- Rb2HfCl2I4 (space group C2/m): MS1 calculated band gap 2.70 eV
- Y2Au2S3O (space group Pm, No. 6): HISS+SOC calculated band gap 2.93 eV
- ordered In0.8Al0.2P0.2As0.8 (space group R3m, No. 160), [11-20] axis strained uniaxially by -1%: HSE calculated band gap 0.91 eV
- Pt4Au (space group R-3m, No. 166): HSE calculated band gap 0.00 eV
- SnGe2 (space group Pnnm, No. 58): HSE12s calculated band gap 0.00 eV
- BaPbSO6 (space group P312, No. 149), lattice parameters set to RaPbSO6 values: HSE calculated band gap 3.05 eV
- PtAl7 (space group P-1): HSE calculated band gap 0.00 eV
- LuCo2Ge2 (space group I4/mmm, No. 139), [001] axis strained uniaxially by +3%: HSE calculated band gap 0.00 eV
- CdGePAs (space group I212121): HSE calculated band gap 1.09 eV
- ordered Cd0.5Hg0.5S (space group Cm, No. 8): DD-RSH-CAM calculated band gap 1.45 eV
- ordered Ba0.5Ca0.5AgTeF (space group P4mm, No. 99): r2SCANh calculated band gap 2.36 eV
- RbHSe (space group P-1, No. 2): HSE calculated band gap 3.64 eV
- HfNbGe2 (space group Imm2, No. 44): GGA-PBEsol calculated band gap 0.00 eV
- In2GeTe (space group I-42d, No. 122), (001) plane strained biaxially by -1.6%: GGA-PBEsol calculated band gap 0.00 eV
- KBa2SbO (space group P4/mmm, No. 123): PBEsol+D3 calculated band gap 0.25 eV
- AgAu2AsS4 (space group I-42m, No. 121): HSE calculated band gap 0.31 eV
- TaRhNi4 (space group F-43m): GGA-PBEsol calculated band gap 0.00 eV
- ZrPd2Cu (space group I4/mmm): HISS calculated band gap 0.00 eV
- Rh2Co3Ni (space group C2/m, No. 12), [001] axis strained uniaxially by -1%: HSE calculated band gap 0.00 eV
- ScZrZn2 (space group Fm-3m, No. 225): HSE calculated band gap 0.00 eV
- Ba2SrIn (space group P4/mmm, No. 123): HISS+SOC calculated band gap 0.00 eV
- Nb6WAl (space group Pm-3, No. 200): HSE calculated band gap 0.00 eV
- Zr2VC2N (space group P-3m1, No. 164): r²SCAN calculated band gap 0.00 eV
- SrZrSO6 (space group P312, No. 149): DD-r2SCANH calculated band gap 5.42 eV
- Sn3S5Se (space group P31m, No. 157), (0001) plane strained biaxially by +0.75%: LDA calculated band gap 1.04 eV
- ordered In0.5Ga0.25Al0.25N (space group P-42m, No. 111): HSE calculated band gap 1.89 eV
- Ba2AgAu4As3 (space group P-4m2, No. 115): HSE calculated band gap 0.00 eV
- SrNiRuGe2 (space group I-4m2, No. 119), ε_biax = +3% in the (001) plane, all other strains zero: r²SCAN calculated band gap 0.00 eV
- ordered Zr0.5Hf0.5S1.5Se0.5 (space group P3m1, No. 156): rVV10 calculated band gap 0.53 eV
- AuZrAsO5 (space group C2/c, No. 15): HSE calculated band gap 3.38 eV
- AlSiCN (space group P3m1): GGA-PBEsol calculated band gap 3.26 eV
- Zn2PN3 (space group Cmc21): HSE calculated band gap 4.19 eV [experiment: band gap 3.7 eV (powder, diffuse reflectance)]